How well do first-principles methods describe TmMn6Sn6 (P6/mmm)?

### Lattice constant c
| source | value | notes |
|---|---|---|
| DFT-PBE | 8.967 Å | calculated |
| experiment | 9.005 Å | - |

### Lattice constant a
| source | value | notes |
|---|---|---|
| DFT-PBE | 5.439 Å | calculated |
| experiment | 5.518 Å | - |